| compound | symmetry | system | observed | method | remark | result |
|---|---|---|---|---|---|---|
| Hf3Se10V2 | No. 164 | - | - | PBE+D3(BJ) | - | density of states within about 0.4 eV of the Fermi level 0.405 states/eV per atom; spin polarisation near the Fermi level 59.76 %; largest spin moment on one atom 1.269 μB |
| Cs3Sb (cesium antimonide) | No. 225 | at 2 GPa | - | DFT (LDA) | - | volume 38.3 Å³ per atom |
| stishovite (silica) | - | - | optical gap = 8.75 eV (single crystal, 290 K, optical absorption threshold) | SCAN | - | theoretical smallest direct gap 6.478 eV |
| Ge3N8Si3 | No. 146 | (0001)-plane biaxial strain: +2.25% | - | DFT-PBE | - | theoretical smallest direct gap 2.334 eV |
| BaO6Sc2Sn | No. 146 | - | - | MACE-MPA-0 (machine-learned potential) | - | formation energy -2.91 eV per atom |
| B1 silicon carbide | - | - | - | rSCAN | - | density of states within about 0.2 eV of the Fermi level 0.121 states/eV per atom |
| Ag3Ga2Zn3 | No. 38 | - | - | DFT-PBEsol | - | volume 15.5 Å³ per atom |
| GeSi | No. 164 | (11-20)-plane biaxial strain: +2.4% | Si0.5Ge0.5 (diamond-type random alloy, Fd-3m): highest zone-centre phonon = 490 cm⁻¹ (film, 300 K, Raman scattering) | DFT-PBE | without LO-TO splitting | highest zone-center phonon frequency 456 cm⁻¹ |
| N4PbSi2 | No. 122 | - | - | PET-OMat-S (machine-learned potential) | - | shear modulus (Hill average) 80.45 GPa; Young's modulus (Hill average) 209.0 GPa; elastic constant C11 277.5 GPa; elastic constant C12 120.9 GPa; elastic constant C13 147.9 GPa; elastic constant C33 191.3 GPa |
| zinc-blende GaN | F-43m | - | electronic permittivity = 5.35 (zinc blende, single crystal, 300 K), refractive index = 2.5 (zincblende, at 413 nm) | DFT-PBE | - | mean electronic relative permittivity 6.134; long-wavelength refractive index (mean over directions) 2.477; birefringence (extraordinary less ordinary index) 0.000 |
| WC-type zirconium monotelluride | - | (0001)-plane biaxial strain: +1.5% | - | DFT-PBE | - | lowest optical phonon at the zone centre (negative if imaginary) 196.2 cm⁻¹ |
| B3N5Sb2 | No. 160 | -1% [0001] uniaxial strain | - | DFT-PBEsol | - | density of states within about 0.2 eV of the Fermi level 0.261 states/eV per atom; energy relative to the unstrained cell 1.030 meV/atom; uniaxial stress, positive in tension -3.721 GPa |
| lead-tin yellow type I (Pb2SnO4) | No. 135 | - | - | DFT-PBE | doubtful | hole mass (harmonic mean over directions) 1.432 m_e |
| B2 cobalt aluminide | No. 221 | constrained to the CoFe lattice | - | DFT (r2SCAN) | - | density of states within about 0.2 eV of the Fermi level 0.338 states/eV per atom; largest spin moment on one atom 0.083 μB |
| NiSO3 | Pnma | - | - | PBE+U | - | net magnetic moment 0.00 μB per atom |
| InSbCl3I3 | P3 | on the lattice of BiSbCl3I3 | - | PBE+D3(BJ) | - | lowest optical phonon at the zone centre (negative if imaginary) 44.44 cm⁻¹; mean electronic relative permittivity 4.819; long-wavelength refractive index (mean over directions) 2.195 |
| F3La2Lu2N3 | No. 6 | (001)-plane biaxial strain: +1% | - | DFT (r2SCAN) | - | theoretical smallest direct gap 2.358 eV |
| BNaPt3 | No. 191 | - | - | DFT-PBEsol | - | density of states within about 0.2 eV of the Fermi level 0.299 states/eV per atom |
| GeO4Ti | No. 65 | - | - | DFT-PBE | - | formation energy -2.32 eV per atom |
| Al2LaO6Sc | No. 123 | - | - | SevenNet-0 (machine-learned potential) | without LO-TO splitting | highest zone-center phonon frequency 905 cm⁻¹ |
| Ba2ClP | No. 166 | +3% [1-100] uniaxial strain | - | DFT-PBEsol | - | theoretical smallest direct gap 0.876 eV |
| CoF6K2Pd | No. 123 | constrained to the K2CoNiF6 lattice | - | DFT-PBEsol | doubtful: a missing or small moment may come from starting with too little spin, or none | mean distance from the Pd site to its 6 nearest neighbours 2.010 Å |
| S3Sb4Se3 | No. 6 | +0.5% [010] uniaxial strain | - | DFT (LDA) | - | hole mass (harmonic mean over directions) 0.934 m_e |
| As5Ga8In2Sb5 | No. 8 | (001)-plane biaxial strain: +1% | - | DFT-PBEsol | - | longest distance from As to its first shell of neighbours 2.635 Å; strain normal to the (001) plane -0.997 % |
| zinc-blende gallium antimonide | No. 216 | (001)-plane biaxial strain: +3% | - | vdW-DF2 | - | volume 35.0 Å³ per atom |
| Pt3TeSe5 | Cm | - | - | PBE+D3(BJ) | - | lattice constant a 11.77 Å; lattice constant b 3.824 Å; lattice constant c 8.202 Å; density 9.973 g/cm³; mean distance to the nearest neighbour 2.544 Å; β of the conventional cell 92.06 ° |
| TeMoO6 | P4/mmm | - | - | PET-OMat-S (machine-learned potential) | without LO-TO splitting | highest zone-center phonon frequency 891 cm⁻¹ |
| Al2PSb | No. 156 | - | - | DFT-PBE | - | volume 25.2 Å³ per atom |
| GeHf2O8Zr | No. 38 | - | - | DFT (LDA) | doubtful: it includes the strain energy of another functional's geometry | formation energy -3.26 eV per atom |
| ClHNa2 | No. 166 | (10-10)-plane biaxial strain: -1% | - | PET-OMat-S+D3(BJ) (machine-learned potential) | - | lowest optical phonon at the zone centre (negative if imaginary) 139.8 cm⁻¹ |
| AlGaIn2P4 | No. 42 | - | - | DFT-PBE | doubtful: the result may have an error that comes from the set-up or the analysis | mean distance from the P site to its first shell of neighbours 2.465 Å |
| Pb2Mo3C3Sn2 | P3m1 | - | - | vdW-DF-cx | - | formation energy 0.48 eV per atom |